Simulation summary

| Formula | Space group | System | Functional | Remark | Result | expt. |
|---|---|---|---|---|---|---|
| MgHgSe2 | P-4m2 | on the lattice of CdHgSe2 | CHGNet 0.3.0 (machine-learned potential) | - | Voigt–Reuss–Hill shear modulus 4.69 GPa; VRH Young's modulus 13.48 GPa; elastic stiffness c11 47.52 GPa; elastic stiffness c12 30.63 GPa; elastic stiffness c13 32.05 GPa; elastic stiffness c33 37.14 GPa | - |
| Co<sub>3</sub>Pd | Imm2 | - | SevenNet-0 (machine-learned potential) | - | Voigt–Reuss–Hill shear modulus 55.54 GPa; VRH Young's modulus 149.4 GPa; Voigt-Reuss-Hill Poisson ratio ν<sub>VRH</sub> 0.345; polycrystalline P-wave velocity 4.940 km s⁻¹; transverse acoustic velocity v<sub>T</sub> in polycrystalline form 2.403 km s⁻¹; Debye temperature derived from elastic moduli 348.9 K | - |
| HfWN | P31m | - | SevenNet-0 (machine-learned potential) | - | Voigt–Reuss–Hill shear modulus 70.75 GPa; VRH Young's modulus 194.6 GPa; elastic stiffness c11 353.2 GPa; elastic stiffness c12 211.3 GPa; elastic stiffness c13 212.0 GPa; elastic stiffness c33 366.3 GPa | - |
| KF | Fm-3m | - | LDA | - | Voigt–Reuss–Hill shear modulus 21.20 GPa; VRH Young's modulus 54.77 GPa; elastic stiffness c11 96.85 GPa; elastic stiffness c12 17.30 GPa; elastic stiffness c44 13.53 GPa; Voigt-Reuss-Hill Poisson ratio ν<sub>VRH</sub> 0.292 | shear modulus 16.41 GPa (rock salt, 300 K, Hill average of single-crystal constants, ultrasonic pulse), Young's modulus 41 GPa, C11 65.6 GPa (NaCl type, single crystal, 298 K), C12 14.6 GPa (single crystal, 300 K), C44 12.52 GPa (NaCl type, single crystal, 300 K, adiabatic), Poisson's ratio 0.275 (NaCl structure, polycrystal, 298 K, Voigt-Reuss-Hill average of single-crystal constants, from single-crystal elastic constants) |
| Ti<sub>3</sub>PtSi<sub>4</sub> | Pm | - | PET-OMat-S (machine-learned potential) | - | Voigt–Reuss–Hill shear modulus 54.39 GPa; VRH Young's modulus 144.4 GPa; Voigt-Reuss-Hill Poisson ratio ν<sub>VRH</sub> 0.327; polycrystalline P-wave velocity 5.821 km s⁻¹; transverse acoustic velocity v<sub>T</sub> in polycrystalline form 2.950 km s⁻¹; Debye temperature derived from elastic moduli 399.3 K | - |
| AlB4P5 | Cm | - | PET-OMAD-S (machine-learned potential) | doubtful: the cell isn't fully relaxed | Voigt–Reuss–Hill shear modulus 104.6 GPa; VRH Young's modulus 251.2 GPa; Voigt-Reuss-Hill Poisson ratio ν<sub>VRH</sub> 0.201; empirical Vickers hardness estimate 15.79 GPa; polycrystalline P-wave velocity 9.865 km s⁻¹; transverse acoustic velocity v<sub>T</sub> in polycrystalline form 6.037 km s⁻¹ | - |
| TaSiC<sub>2</sub> | P3m1 | - | SevenNet-0 (machine-learned potential) | - | Voigt–Reuss–Hill shear modulus 71.40 GPa; VRH Young's modulus 192.3 GPa; elastic stiffness c11 319.4 GPa; elastic stiffness c12 150.4 GPa; elastic stiffness c13 152.5 GPa; elastic stiffness c33 332.1 GPa | - |
| PdCoSi<sub>2</sub> | P2<sub>1</sub>/m | - | MACE-MPA-0 (machine-learned potential) | - | Voigt–Reuss–Hill shear modulus 67.93 GPa; VRH Young's modulus 179.1 GPa | - |
| ScHf<sub>4</sub>AlN<sub>2</sub> | P-6m2 | - | MACE-MPA-0 (machine-learned potential) | - | Voigt–Reuss–Hill shear modulus 78.58 GPa; VRH Young's modulus 196.1 GPa; elastic stiffness c11 250.9 GPa; elastic stiffness c12 71.60 GPa; elastic stiffness c13 72.70 GPa; elastic stiffness c33 232.3 GPa | - |
| Cd<sub>4</sub>TeSe<sub>2</sub>S | P-42m | - | Stillinger-Weber (force field) | - | Voigt–Reuss–Hill shear modulus 29.40 GPa; VRH Young's modulus 74.26 GPa; elastic stiffness c11 84.05 GPa; elastic stiffness c12 36.56 GPa; elastic stiffness c13 36.20 GPa; elastic stiffness c33 83.90 GPa | - |
| wurtzite GeC | - | initially wurtzite | PBEsol | - | Voigt–Reuss–Hill shear modulus 153.5 GPa; VRH Young's modulus 361.0 GPa; structural energy difference relative to the P3m1 form 2.40 meV per atom; Voigt-Reuss-Hill Poisson ratio ν<sub>VRH</sub> 0.176; empirical Vickers hardness estimate 23.17 GPa | - |
| MgZnSi<sub>4</sub>O<sub>10</sub> | Amm2 | - | SevenNet-0 (machine-learned potential) | - | Voigt–Reuss–Hill shear modulus 76.47 GPa; VRH Young's modulus 196.0 GPa; Voigt-Reuss-Hill Poisson ratio ν<sub>VRH</sub> 0.282; polycrystalline P-wave velocity 8.096 km s⁻¹; transverse acoustic velocity v<sub>T</sub> in polycrystalline form 4.464 km s⁻¹; Debye temperature derived from elastic moduli 692.3 K | - |
| Sn<sub>7</sub>Si<sub>9</sub> | R3m | - | SevenNet-l3i5 (machine-learned potential) | - | Voigt–Reuss–Hill shear modulus 25.04 GPa; VRH Young's modulus 65.05 GPa; elastic stiffness c11 88.72 GPa; elastic stiffness c12 35.53 GPa; elastic stiffness c13 34.56 GPa; elastic stiffness c33 98.26 GPa | - |
| RhCd<sub>2</sub> | P4/mmm | - | MACE-MPA-0 (machine-learned potential) | - | Voigt–Reuss–Hill shear modulus 34.36 GPa; VRH Young's modulus 88.49 GPa; elastic stiffness c11 128.6 GPa; elastic stiffness c12 12.28 GPa; elastic stiffness c13 55.58 GPa; elastic stiffness c33 134.4 GPa | - |
| ZnSiN2 | R3m | - | MACE-MPA-0 (machine-learned potential) | - | Voigt–Reuss–Hill shear modulus 86.74 GPa; VRH Young's modulus 221.0 GPa; elastic stiffness c11 294.4 GPa; elastic stiffness c12 105.5 GPa; elastic stiffness c13 75.33 GPa; elastic stiffness c33 367.8 GPa | - |
| IrPd2NiSi4 | Pm | - | MACE-MPA-0 (machine-learned potential) | - | Voigt–Reuss–Hill shear modulus 70.13 GPa; VRH Young's modulus 183.9 GPa | - |
| SbRuFe<sub>2</sub>O<sub>6</sub> | R3 | - | SevenNet-l3i5 (machine-learned potential) | - | Voigt–Reuss–Hill shear modulus 54.33 GPa; VRH Young's modulus 149.4 GPa; elastic stiffness c11 298.2 GPa; elastic stiffness c12 188.6 GPa; elastic stiffness c13 165.2 GPa; elastic stiffness c33 206.8 GPa | - |
| YSc<sub>2</sub>In<sub>2</sub>N<sub>5</sub> | Imm2 | - | r2SCAN | - | Voigt–Reuss–Hill shear modulus 117.1 GPa; VRH Young's modulus 291.4 GPa; Voigt-Reuss-Hill Poisson ratio ν<sub>VRH</sub> 0.244; polycrystalline P-wave velocity 7.388 km s⁻¹; transverse acoustic velocity v<sub>T</sub> in polycrystalline form 4.300 km s⁻¹ | - |
| wurtzite InN | - | - | MACE-MPA-0 (machine-learned potential) | - | Voigt–Reuss–Hill shear modulus 52.08 GPa; VRH Young's modulus 135.4 GPa; elastic stiffness c11 189.4 GPa; elastic stiffness c12 87.86 GPa; elastic stiffness c13 69.49 GPa; elastic stiffness c33 183.2 GPa | C12 104 GPa (wurtzite, 300 K); InN (P63mc): C11 225 GPa (film, grazing-incidence inelastic x-ray scattering), C13 108 GPa (film, grazing-incidence inelastic x-ray scattering), C33 265 GPa (film, grazing-incidence inelastic x-ray scattering) |
| Ga<sub>5</sub>AlN<sub>6</sub> | P3m1 | - | r2SCAN+rVV10 | - | Voigt–Reuss–Hill shear modulus 116.3 GPa; VRH Young's modulus 292.9 GPa; elastic stiffness c11 372.8 GPa; elastic stiffness c12 137.9 GPa; elastic stiffness c13 99.66 GPa | - |
| VW<sub>2</sub>Ge<sub>3</sub>Si<sub>3</sub> | I4mm | - | PET-OMat-S (machine-learned potential) | - | Voigt–Reuss–Hill shear modulus 133.8 GPa; VRH Young's modulus 320.0 GPa; elastic stiffness c11 297.1 GPa; elastic stiffness c12 131.4 GPa; elastic stiffness c13 87.26 GPa; elastic stiffness c33 373.8 GPa | - |
| Co5Ag6Ir | P3m1 | - | PET-OMat-S (machine-learned potential) | - | Voigt–Reuss–Hill shear modulus 43.68 GPa; VRH Young's modulus 118.1 GPa; elastic stiffness c11 222.9 GPa; elastic stiffness c12 119.0 GPa; elastic stiffness c13 81.09 GPa; elastic stiffness c33 198.8 GPa | - |
| antiperovskite Sc<sub>3</sub>InC | Pm-3m | - | MACE-MPA-0 (machine-learned potential) | - | Voigt–Reuss–Hill shear modulus 82.75 GPa; VRH Young's modulus 194.4 GPa; elastic stiffness c11 195.7 GPa; elastic stiffness c12 51.63 GPa; elastic stiffness c44 90.79 GPa; Voigt-Reuss-Hill Poisson ratio ν<sub>VRH</sub> 0.175 | - |
| Ta2PtCu | P4/mmm | - | EAM (force field) | doubtful: it relaxed to a cell whose proportions differ from the given one's by over 8% | Voigt–Reuss–Hill shear modulus 38.46 GPa; VRH Young's modulus 107.2 GPa; elastic stiffness c11 191.4 GPa; elastic stiffness c12 173.4 GPa; elastic stiffness c13 150.1 GPa; elastic stiffness c33 184.6 GPa | - |
| HfW<sub>2</sub>TiSi<sub>8</sub> | Amm2 | - | MACE-MPA-0 (machine-learned potential) | doubtful: it relaxed to a cell whose proportions differ from the given one's by over 8% | Voigt–Reuss–Hill shear modulus 50.00 GPa; VRH Young's modulus 134.0 GPa | - |
| trigonal Te | P3<sub>1</sub>21 | - | LDA | - | Voigt–Reuss–Hill shear modulus 25.05 GPa; VRH Young's modulus 62.09 GPa; elastic stiffness c11 59.37 GPa; elastic stiffness c12 15.03 GPa; elastic stiffness c13 35.60 GPa; elastic stiffness c33 89.16 GPa | shear modulus 16 GPa (trigonal), Young's modulus 41 GPa, C11 33 GPa (single crystal), C12 8.6 GPa (trigonal, single crystal, constant electric field), C13 25.7 GPa (single crystal), C33 72 GPa |
| Ag<sub>4</sub>CuNiIn<sub>2</sub> | Pmm2 | - | MACE-MPA-0 (machine-learned potential) | - | Voigt–Reuss–Hill shear modulus 22.58 GPa; VRH Young's modulus 62.45 GPa; Voigt-Reuss-Hill Poisson ratio ν<sub>VRH</sub> 0.383; polycrystalline P-wave velocity 3.548 km s⁻¹; transverse acoustic velocity v<sub>T</sub> in polycrystalline form 1.545 km s⁻¹; Debye temperature derived from elastic moduli 201.3 K | - |
| Zn<sub>5</sub>Se<sub>2</sub>Te<sub>3</sub> | R3m | - | PET-MAD-S 1.6 (machine-learned potential) | - | Voigt–Reuss–Hill shear modulus 26.58 GPa; VRH Young's modulus 68.02 GPa; elastic stiffness c11 91.10 GPa; elastic stiffness c12 33.19 GPa; elastic stiffness c13 28.26 GPa; elastic stiffness c33 100.9 GPa | - |
| Fe3Co4PtNi4 | Pmm2 | - | SevenNet-0 (machine-learned potential) | - | Voigt–Reuss–Hill shear modulus 50.29 GPa; VRH Young's modulus 136.8 GPa; Voigt-Reuss-Hill Poisson ratio ν<sub>VRH</sub> 0.360; polycrystalline P-wave velocity 4.761 km s⁻¹; transverse acoustic velocity v<sub>T</sub> in polycrystalline form 2.229 km s⁻¹; Debye temperature derived from elastic moduli 332.1 K | - |
| InB<sub>2</sub>Sb<sub>3</sub> | P3m1 | - | PET-OMAD-S (machine-learned potential) | - | Voigt–Reuss–Hill shear modulus 16.78 GPa; VRH Young's modulus 45.96 GPa; elastic stiffness c11 109.2 GPa; elastic stiffness c12 34.35 GPa; elastic stiffness c13 41.08 GPa; elastic stiffness c33 80.94 GPa | - |
| GaSb | R-3m | - | PBE | - | Voigt–Reuss–Hill shear modulus 26.33 GPa; VRH Young's modulus 65.40 GPa; elastic stiffness c11 78.08 GPa; elastic stiffness c12 23.58 GPa; elastic stiffness c13 21.78 GPa; elastic stiffness c33 90.18 GPa | GaSb (sphalerite, F-43m): Young's modulus 76 GPa; GaSb (zincblende, F-43m): shear modulus 35.4 GPa (isotropic polycrystal average) |
| HfTa3NbC5 | I4mm | - | SevenNet-l3i5 (machine-learned potential) | - | Voigt–Reuss–Hill shear modulus 161.7 GPa; VRH Young's modulus 410.6 GPa; elastic stiffness c11 500.3 GPa; elastic stiffness c12 254.4 GPa; elastic stiffness c13 134.4 GPa; elastic stiffness c33 624.0 GPa | - |